DFT results

[r2SCAN with independent particles and HSE06's gap, at 589 nm] YTeI (space group Pmmn, No. 59), gap: HSE06, wavelength: 589, thickness: 500: real part of the complex refractive index at 589 nm = 2.75, birefringence Δn at 589 nm = 0.400
[r2SCAN+rVV10] Cs2NaTlBr6 (space group Fm-3m, No. 225): net spin moment = 0.00 μB per atom
[r2SCAN+rVV10] ordered Cs0.8K0.2Br (space group I-4m2, No. 119): calculated density = 4.06 g cm⁻³, formation energy ΔE_cp relative to the most competing phases = 42 meV per atom, E_coh per atom = 3.15 eV atom⁻¹
[DFT-r2SCAN] VZn3 (space group P4/mmm): modulus of rigidity = 70 GPa, E-modulus = 172 GPa
[DFT-PBE] FeAl (space group Pm-3m, No. 221): net spin moment = 0.35 μB per atom
[DFT-PBE] ordered Cs0.5K0.5HgI3 (space group C2221, No. 20): calculated density = 2.41 g cm⁻³, formation energy ΔE_cp relative to the most competing phases = 35 meV per atom, E_coh per atom = 1.77 eV atom⁻¹
[r2SCAN+rVV10] Na5LiBi2 (space group P-6m2): volume per atom = 28.7 A^3/atom
[DFT-r2SCAN] LuTaOs2 (space group Fm-3m): calculated VBM–CBM gap = 0.00 eV
[DFT-r2SCAN] V4Co2Ni3Si3 (space group Amm2, No. 38): volume per atom = 11.7 A^3/atom
[DFT-r2SCAN] ordered LiBa0.5Sr0.5I3 (space group Amm2, No. 38): ΔE_f = -1.76 eV atom⁻¹
[r2SCAN+U] infinite-layer SrFeO2: calculated density = 5.25 g cm⁻³
[DFT-HSE06] CsTlHfO3 (space group P21/m, No. 11): net spin moment = 0.00 μB per atom
[DFT-PBE] MnO (space group P42/mnm, No. 136): maximum local magnetic moment = 3.66 Bohr magnetons, J_s = 0.00 T, energy gain of the FM state over the most stable alternative spin configuration = -316 meV per magnetic atom; vs measured: MnO (Fm-3m): ordered moment 5 μB (for Mn, neutron diffraction)
[DFT-r2SCAN] Mn2CoPd4 (space group P2/m, No. 10): ΔE_f = -0.31 eV atom⁻¹
[DFT-r2SCAN] Zr5GaGe3 (space group Cmcm, No. 63): ΔE_f = -0.81 eV atom⁻¹
[r2SCAN+U] Rb3Mn2AuF12 (space group Pmm2, No. 25): net spin moment = 0.33 μB per atom
[DFT-r2SCAN] CoSiTe (space group P21/c, No. 14): bulk modulus B = 120 GPa
[r2SCAN+rVV10] PbYCl5 (space group P21/c, No. 14): ΔE_f = -2.15 eV atom⁻¹
[RPBE against the same structure] alpha-NaOH (space group Cmcm, No. 63), compare: structure: relative energy ΔE_RPBE with respect to the trial's reported lower-energy structure = -24 meV per atom
[r2SCANh] AgZn2BS4 (space group P-42m, No. 111): volume per atom = 18.0 A^3/atom
[DFT-r2SCAN] ordered HfNiGe0.5Si0.5 (space group P21/m, No. 11): calculated VBM–CBM gap = 0.00 eV
[r2SCAN+U] CaMoF6 (space group P21/c, No. 14) (remark: the magnetic order is undecided): net spin moment = 0.25 μB per atom
[DFT-r2SCAN] LuY2Ge2 (space group P4/mbm, No. 127) (remark: the magnetic order is undecided): net spin moment = 0.06 μB per atom
[DFT-HSE06] GeS2 (space group I-42d, No. 122): calculated E_g (direct) = 3.85 eV
[DFT-r2SCAN] FePt2Cu (space group Cmmm, No. 65): net spin moment = 0.00 μB per atom
[r2SCAN+rVV10] LuBN2 (space group R-3c, No. 167): ΔE_f = -1.70 eV atom⁻¹
[DFT-r2SCAN] LuPt2Si2 (space group Fmmm): calculated VBM–CBM gap = 0.00 eV
[DFT-r2SCAN] CaLaCoO4 (space group P4/mmm, No. 123): calculated density = 5.92 g cm⁻³, formation energy ΔE_cp relative to the most competing phases = 50 meV per atom, E_coh per atom = 5.85 eV atom⁻¹, DOS at the Fermi level = 0.16 per eV per atom
[r2SCAN+D4] IO2F (space group Pnma): ΔE_f = -0.63 eV atom⁻¹
[DFT-r2SCAN] RbTl4Br5 (space group P3m1, No. 156): net spin moment = 0.00 μB per atom
[the learned potential PET-OMATPES] Gd(NH2)F2 (space group P21/m): energy of the lowest competing structure found relative to the crystal (both relaxed with a machine-learned potential only) = -11 meV per atom
[r2SCAN+rVV10] BaHgSn (space group P63mc, No. 186): volume per atom = 33.3 A^3/atom; vs measured: BaHgSn (P63/mmc): volume 33.17 Å³/atom (diffraction)